Simulation summary

When triclinic niobium(V) iodide (space group P-1) is calculated with vdW-DF-cx, the atomic volume is 37.1 A^3/atom. Measurements on it find a volume of 37.95 Å³/atom (diffraction).
We ran revTPSS on KBaB5O9 (space group P21/c) and found that its atomic volume is 12.8 A^3/atom. As measured, KBaB5O9 (P21/c) has a volume of 12.29 Å³/atom (296 K, diffraction).
When MnP-type NiSi (space group Pnma) is calculated with HSE06+D3, the atomic volume is 11.3 A^3/atom. Experimentally, it has a volume of 12.15 Å³/atom (diffraction).
We ran r2SCAN on Sr3Cu2Sc2O5S2 (space group I4/mmm) and found that its atomic volume is 15.3 A^3/atom. Experimentally, it has a volume of 15.42 Å³/atom (diffraction).